First-principles data

A neutral Al interstitial in purple plague (AuAl2) (space group Fm-3m) (24-atom cell, Au-rich) was studied in PBE+D3(BJ) (remark: doubtful: it includes the strain energy of another functional's geometry), where its defect formation energy equals 1.8 eV.
Within GGA-PBE, ordered Sn0.5Si0.5O2 (space group I41/amd) is found to have a ΔE_f of -2.1 eV per atom.
Within GGA-PBE, a neutral As interstitial in In5As4Sb (space group I-4) (30-atom cell) is found to have a maximum host-atom displacement of 0.908 Å.
Within GGA-PBE, a two-dimensional crystal of MoSeTe (space group P63mc) (2 layers) (remark: doubtful) is found to have an electron affinity of 4.8 eV.
Within r²SCAN, a (110) slab of PtAgCuZn (about 9 Å thick (on the ordered crystal's own axes), with Cd for the outermost Ag) is found to have a work function of 4.6 eV.
Fe at the Ta position in TaMoSe4 (space group P-6m2) (1 in 4) was studied in LAK (remark: doubtful: it includes the strain energy of another functional's geometry), where its substitution energy E_sub equals 2.5 eV.
Within WC, N at the O position (site 4 of 4) in ordered Ba0.5Sr0.5TiO3 (space group P4mm) (8.33% N) is found to have a M_tot per cell of 1 μB and a maximum local spin moment of 0.476 μB.
Within GGA-PBE, the ordered SnS0.5Se0.5 (11-20) surface (space group R-3m) (6.3 Å film) is found to have a nearest-neighbor distance averaged over all atoms of 2.809 Å, a slab thickness d between the centres of the outermost atoms of 4.041 Å and a minimum nearest-neighbour distance of 2.700 Å.
TaTi3Si4 (space group Pmmm) was studied in GGA-PBEsol, where its unit-cell parameter a equals 3.555 Å, its b lattice parameter equals 4.314 Å and its c lattice constant equals 7.556 Å.
Within GGA-PBEsol, a neutral In vacancy in InAlN2 (space group R-3m) (28-atom cell) (remark: doubtful) is found to have a M_tot per cell of 1.084 μB.
Within PET-OMat-S (machine-learned potential), Sn at the Sb position (4-fold site) in Ni2AuAlSb2 (space group R3m) (1 in 8) is found to have a substitution energy E_sub of -0.1 eV.
La at the Th position in C15 ThIr2 (1 in 8) was studied in GGA-PBEsol, where its D(E) averaged from about 0.4 eV below to about 0.4 eV above E_F equals 0.817 states/eV per atom.
Within GGA-PBE, Br substituting for S (next to 3 Al and 1 Ga) in GaAlS3 (space group P-1) (1 in 18) (remark: doubtful: the moment doesn't fit the electron count, so bands are partly filled on this k-mesh) is found to have a M_tot per cell of 0.665 μB and a maximum local spin moment of 0.151 μB.
The (010) surface of CoNiB2 (space group Pmc21) (3.9 Å film) was studied in GGA-PBE, where its nearest-neighbor distance averaged over all atoms equals 1.842 Å, its slab thickness d between the centres of the outermost atoms equals 2.493 Å and its minimum nearest-neighbour distance equals 1.693 Å.
Hg at the In position (site 1 of 2) in In3Ga2AlP6 (space group P1) (1 in 9) was studied in GGA-PBEsol, where its unit-cell parameter a equals 5.620 Å, its b lattice parameter equals 6.954 Å, its c lattice constant equals 8.018 Å, its doped-site bond distance d_avg, averaged over the 4 nearest neighbours equals 2.509 Å and its relative change in volume per atom equals -0.283 %.
Within GGA-PBEsol, NaMoO2 (space group R-3m) is found to have a theoretical VBM–CBM gap of 0.0 eV.
Within PBEsol+D3(BJ), RbAgIn2Br8 (space group P-1) is found to have an electron band mass of 0.34 m0.
Within GGA-PBEsol, PdAuSn8 (space group C222) (remark: doubtful) is found to have a D(E) averaged from about 0.2 eV below to about 0.2 eV above E_F of 0.421 states/eV per atom.
the ordered Ge0.5Si0.5O2 (001) surface (space group C2) (12.7 Å film) was studied in RPBE, where its ionization potential equals 7.7 eV.
Within GGA-PBE, the TiVC2 (10-10) surface (space group R-3m) (4.3 Å film) is found to have a D(E) averaged from about 0.2 eV below to about 0.2 eV above E_F of 0.636 states/eV per atom.
ZrSiC2 (space group R3m) was studied in optB88-vdW, where its theoretical direct gap E_g,dir equals 1.013 eV.
Experiment gives AuSn4 (Aea2) a formation enthalpy of -39.5 kJ/mol (solution calorimetry). Within r2SCAN+rVV10, eta-AuSn4 (space group Ccce) (remark: doubtful: it includes the strain energy of another functional's geometry) is found to have a ΔE_f of 0.0 eV per atom.
KAgGeO3 (space group C2/c) was studied in GGA-PBEsol, where its ΔE_f equals -1.3 eV per atom.
A sheet of ZrSnSSe3 (space group Cm) (2 layers) was studied in DFT-LDA (remark: doubtful), where its ionization potential equals 6.1 eV.